Nb₂BaN₄(010) surface (Cc), terminated by N over Nb, from the bulk band edges | r2SCAN meta-GGA | ionization energy 4.7 eV
beta-SnCsI₃(100) surface, terminated by I over CsSnI, from the bulk band edges | r2SCAN+rVV10 | ionization energy 4.5 eV; vs observed: SnCsI3 (Pnma): ionisation energy = 5.63 eV (powder, He I UPS after Ar sputtering)
HoOF(0001) surface (R-3m), terminated by F over Ho, from the bulk band edges | HSE06 hybrid DFT (remark: 4f levels left out) | ionization energy 7.6 eV
AlNa₃H₆(100) surface (Fm-3m), terminated by H over 2 Na, from the bulk band edges | HSE06 hybrid DFT | ionization energy 5.1 eV